DFT results

RbFeMo2O8 (P-3m1) | LDA | atomic volume: 15 Å^3/atom
HgZnS2 (P2) | r²SCAN | m_e*: 0.14 m_e
YScTa2O8 (P2), +1.6% equibiaxial strain in (001) | AM05 | atomic volume: 12 Å^3/atom
Al2PAs (R3m) | GFN1-xTB (tight binding) (remark: without LO-TO splitting) | highest phonon wavenumber at q = 0 (without LO–TO splitting): 393 cm-1
InAlP2 (P-4m2), +1% uniaxial strain along [001] | PBE0@PBE | calculated VBM–CBM gap: 2.9 eV; vs observed: Al0.5In0.5P (alloy, F-43m): smallest direct gap 2.69 eV (film, 5 K)
GaAlN2 (P3m1), -1% equibiaxial strain in (0001) | GLLB-SC | m_e*: 0.26 m_e
CoFe (Amm2), -1.2% equibiaxial strain in (100) | GGA-PBEsol | D(E) averaged from about 0.2 eV below to about 0.2 eV above E_F: 0.941 states/eV per atom | spin polarization near E_F: -58.73 % | highest spin magnetic moment among all atomic sites: 2.579 μB | mean biaxial stress (tension positive): -5.346 GPa; vs observed: unstrained Fe0.5Co0.5 (alloy): ordered moment 2.9 μB (for Fe, neutron diffraction)
HfZr3O8 (P-4m2), (001) in-plane biaxial strain of +1.6%, no out-of-plane cell relaxation | PW91 | calculated lowest direct bandgap: 3.886 eV
Cd4Zn2S3Se3 (P3m1) | Stillinger-Weber (force field) (remark: without LO-TO splitting) | highest phonon wavenumber at q = 0 (without LO–TO splitting): 415 cm-1
cubic CsPbF3 (Pm-3m) | MACE-MPA-0 (machine-learned potential) | atomic volume: 24 Å^3/atom; vs observed: volume 22.12 Å³/atom (diffraction)
SiGe (I-4m2) | Tersoff (force field) | atomic volume: 21 Å^3/atom
MoWO5 (I4mm), on the lattice of SnWO5 | GGA-PBEsol | D(E) averaged from about 0.2 eV below to about 0.2 eV above E_F: 0.429 states/eV per atom
La5ScO9 (P3m1) | r2SCAN+rVV10 | calculated lowest direct bandgap: 3.696 eV
B4P2AsSb (Pmm2) | LDA | atomic volume: 13 Å^3/atom
Zr2Ag (I4/mmm), at 3 GPa | WC | D(E) averaged from about 0.2 eV below to about 0.2 eV above E_F: 0.675 states/eV per atom | Fermi-surface average of v_F: 4.110 10⁵ m/s
MnFe5 (P2/m), -0.5% equibiaxial strain in (010) | GGA-PBEsol | atomic volume: 11 Å^3/atom